Compound; Space group; System; Method; Calculated lowest direct bandgap [eV]; observed
ordered Ga0.75Al0.25N; Cm, monoclinic; ordered Cm structure with 29% unlike-atom pairs; PBE0@PBE; 3.939; Ga0.75Al0.25N (alloy, P63mc): band gap 3.95 eV (film, 106 nm, 300 K, spectroscopic ellipsometry)
scheelite SrWO4; -; -4.5% (001) biaxial strain; HSE06@PBE; 6.389; -
ordered Ta0.25Nb0.75N; Pmm2, orthorhombic; -1.5% strain applied along the [010] axis; DFT (PBE); 0.593; -
Ga4AlP5; Imm2; -0.5% biaxial strain in the (010) plane; HSE06@PBE; 2.367; -